DFT results

In experiments on InP (F-43m), the bulk modulus is 71 GPa (from measured elastic constants). We ran PET-OMat-S (machine-learned potential) on indium monophosphide and found that its bulk modulus B$_{0}$ is 58 GPa.
We ran LDA on ZrSiN$_{2}$O (Cc) (remark: doubtful) and found that its harmonic average of the effective mass of holes over crystal directions is 1.892 m_0.
We ran r2SCAN+D3(BJ)-ATM on a 2D sheet of MoSSe (Pnma) (number of layers: 2) and found that its VBM depth below vacuum is 5.5 eV.
When Al replacing Si in WGeSi (I4mm) (on 1 of 9 sublattice sites) is calculated with PBEsol, the ΔE$_{sub}$ is 0.1 eV.
When a neutral vacant Rh site in TaRhCo$_{2}$ (P4/mmm) (32-atom simulation cell) is calculated with PBEsol, the D(E) averaged from about 0.4 eV below to about 0.4 eV above E$_{F}$ is 0.987 states/eV per atom.
We ran revPBE on Pb replacing Al (site 2 of 2) in ScInAl$_{4}$N$_{6}$ (Cm) (on 1 of 12 sublattice sites) and found that its total spin moment per cell is 0.926 μB and its maximum local spin moment is 0.138 μB.
When actinium mononitride (P6$_{3}$mc) is calculated with r2SCAN+D3(BJ), the D(E) averaged from about 0.4 eV below to about 0.4 eV above E$_{F}$ is 0.047 states/eV per atom.
We ran r2SCAN+rVV10 on Sb replacing Sn (next to 3 Si and 1 Sn) in ordered Sn$_{0.25}$Ge$_{0.375}$Si$_{0.375}$ (P1) (on 1 of 8 sublattice sites) (remark: doubtful) and found that its ΔE$_{sub}$ is 0.6 eV.
We ran HSE06@PBE on the (11-20) surface of MgZnSe2 (R3m) (12.4 Å film) and found that its computed lowest direct band-gap energy E$_{dir}$ is 2.943 eV.
We ran PBE on the (11-20) LiNbO3-type lithium metatantalate surface (7.7 Å thick layer) and found that its E$_{vac}$ − E$_{CBM}$ is 3.8 eV.
We ran PBE+D3 on Ba4SrCdO6 (Pmmm) and found that its CBM effective mass is 0.44 m_0.
We ran r2SCAN on a neutral Al-on-Sb antisite (next to 1 Al and 3 Ga) in Ga$_{2}$AlPSb$_{2}$ (P3m1) (24-atom simulation cell) and found that its D(E) averaged from about 0.4 eV below to about 0.4 eV above E$_{F}$ is 0.184 states/eV per atom.
We ran MACE-MPA-0 (machine-learned potential) on a neutral vacant O site (site 1 of 5) in ordered Mg$_{0.125}$Zn$_{0.875}$O (Amm2) (32-atom supercell, referenced to the pure elements) and found that its defect formation enthalpy ΔH$_{f}$ is 4.3 eV.
When Fe substituting for Ga in Ga2AlAs3 (Imm2) (1 in 10) is calculated with PBE (remark: doubtful: the moment doesn't fit the electron count, so bands are partly filled on this k-mesh), the total spin moment per cell is 4.784 μB and the maximum local spin moment is 3.523 μB.
We ran LDA on Mg$_{2}$ZnO$_{3}$ (P2/m) and found that its cell length a is 5.122 angstrom, its lattice parameter b is 2.962 angstrom and its unit cell dimension c is 7.243 angstrom.
When In$_{3}$Al$_{3}$As$_{5}$P (Cm) is calculated with PET-OMAD-S (machine-learned potential), the Voigt–Reuss–Hill shear modulus is 29.74 GPa, the Young's modulus E in the Hill approximation is 76.94 GPa, the Γ-point frequency of the computational cell's topmost phonon branch is 395.7 cm-1, the mixing enthalpy with respect to Cm InAlAs$_{2}$ and Cm InAlP$_{2}$ is 1.247 meV atom⁻¹, the Hill-averaged Poisson ratio is 0.294 and the empirically estimated Vickers hardness is 4.491 GPa.